{"compound": "K2Li2SnSe4", "space_group": "C2/m", "method": "r2SCAN+D3(BJ)-ATM", "volume [Å³ per atom]": 24.3}
{"compound": "ordered InSbS1.5Se1.5", "space_group": "R3m", "method": "DD-RSH-CAM", "theoretical band-gap energy [eV]": 1.23}
{"compound": "Si2CGe", "space_group": "P-4m2", "system": "-1% uniaxial strain along [100]", "method": "r2SCAN", "remark": "without LO-TO splitting", "highest optical phonon frequency at Γ [cm-1]": 668}
{"compound": "YCuSSe", "space_group": "Cmm2", "method": "evGW0@PBEsol", "theoretical band-gap energy [eV]": 1.80}
{"compound": "caesium zirconium chloride", "space_group": "P-3m1", "method": "r2SCAN", "theoretical band-gap energy [eV]": 4.07, "lab value": "Cs2ZrCl6 (Fm-3m): optical gap = 4.77 eV (nanostructure, UV-visible absorption onset)"}
{"compound": "LiLa2FeO6", "space_group": "R-3", "method": "r2SCANh", "remark": "not the ground state", "largest single-site spin moment (m_max) [Bohr magnetons]": 2.612}
{"compound": "HgAlTlSnBr4", "space_group": "Cm", "method": "PET-MAD-S 1.6 (machine-learned potential)", "remark": "doubtful: it relaxed to a cell whose proportions differ from the given one's by over 8%", "E_f [eV per atom]": -0.69}
{"compound": "ordered Al0.5Ga0.5P0.25As0.75", "space_group": "Pmm2", "method": "PBEsol", "theoretical direct gap E_g,dir [eV]": 1.194}
{"compound": "inverse Heusler Mn2CoSi", "space_group": "F-43m", "method": "PBEsol+DMFT", "theoretical band-gap energy [eV]": 0.00}
{"compound": "NbSi4GeC4", "space_group": "Cm", "method": "PET-OMat-S (machine-learned potential)", "shear modulus (VRH average) [GPa]": 79.41, "Hill Young's modulus E_H [GPa]": 204.3, "Poisson's ratio (Voigt–Reuss–Hill average)": 0.286, "polycrystalline longitudinal sound velocity [km s⁻¹]": 7.944, "shear sound speed (polycrystalline) [km s⁻¹]": 4.348, "Debye temperature Θ_D from the average sound velocity [K]": 615.7}
{"compound": "HfNbSe3Te", "space_group": "P3m1", "method": "HSE12", "electronic density of states near the Fermi level (within about 0.2 eV) [states/eV per atom]": 0.358}
{"compound": "hcp cobalt metal", "space_group": "P63/mmc", "method": "PBEsol", "cell parameter a [Å]": 2.456, "cell parameter along the c axis [Å]": 3.969, "density [g/cm3]": 9.437, "mean nearest-neighbour (NN) spacing [Å]": 2.439, "average distance between Co and its 12 nearest neighbours [Å]": 2.448, "lab value": "a = 2.507, c = 4.072 Å (hcp, 298 K), density = 8.71 g/cm³ (printed as specific gravity)"}
{"compound": "Ga5PN3Sb", "space_group": "R3m", "method": "r2SCAN", "electronic density of states near the Fermi level (within about 0.2 eV) [states/eV per atom]": 0.135}
{"compound": "La2InCuSi2", "space_group": "P-6m2", "system": "on the lattice of La2AgCuSi2", "method": "LDA", "electronic density of states near the Fermi level (within about 0.2 eV) [states/eV per atom]": 0.711}
{"compound": "Ni2CuIn", "space_group": "P4/mmm", "method": "PBEsol+DMFT", "largest lasting magnetic moment of any d shell in the paramagnetic regime [Bohr magnetons]": 0.056, "largest instantaneous d-electron local moment [Bohr magnetons]": 0.966, "m*/m_band": 1.358}
{"compound": "Li2Cu2TiS4", "space_group": "I-42m", "method": "HISS", "theoretical direct gap E_g,dir [eV]": 3.304, "directional harmonic mean hole mass ⟨1/m_h*⟩⁻¹ [m_0]": 0.801, "shear modulus (VRH average) [GPa]": 20.94, "Hill Young's modulus E_H [GPa]": 53.88, "elastic tensor component C11 [GPa]": 89.63, "elastic tensor component C12 [GPa]": 26.49}